Calculated properties

Nb3CN2 in Cm / r2SCAN meta-GGA / electron-phonon coupling strength λ: 0.344 / electronic mean free path at T = 300 K: 5.947 nm
CuS2 in Pnnm / r2SCAN meta-GGA / electron-phonon coupling strength λ: 0.420 / electronic mean free path at T = 300 K: 6.053 nm [observed: CuS2 (Pa-3): electron–phonon coupling constant 0.47 (by McMillan's formula, from Tc and the Debye temperature)]
Mo4Pt3Rh in Cmm2 / r2SCAN meta-GGA / electron-phonon coupling strength λ: 0.350 / electronic mean free path at T = 300 K: 8.861 nm
CaPdZn in Imma / r2SCAN meta-GGA / electron-phonon coupling strength λ: 0.409 / electronic mean free path at T = 300 K: 7.944 nm
AgCu2 in Fd-3m / DFT (PBEsol) (remark: doubtful: two programs disagree under PBEsol) / electron-phonon coupling strength λ: 0.172
CuMoRu5W in Amm2, with the lattice vectors of WMoRu5Ag / DFT (PBEsol) / electron-phonon coupling strength λ: 0.409 / electronic mean free path at T = 300 K: 4.622 nm
Ga2NP in P3m1, (10-10) plane strained biaxially by -1.2% / DFT (PBEsol) (remark: doubtful) / electron-phonon coupling strength λ: 0.156 / electronic mean free path at T = 300 K: 24.72 nm
HfMoB2 in Amm2, on the lattice of TaMoB2 / r2SCAN meta-GGA / electron-phonon coupling strength λ: 0.115 / electronic mean free path at T = 300 K: 27.83 nm